Computed values

Task: estimate the HSE06 result for NiCuU2P4 (P21/m, #11) (m/n superlattice, m = 2, n = 2).
Answer: theoretical bandgap energy 0.00 eV

Task: estimate the PBEsol result for cubic perovskite strontium titanate.
Answer: volume per atom 11.9 Å^3/atom
When SrTiO3 (Pm-3m) is measured, the volume is 11.85 Å³/atom (diffraction).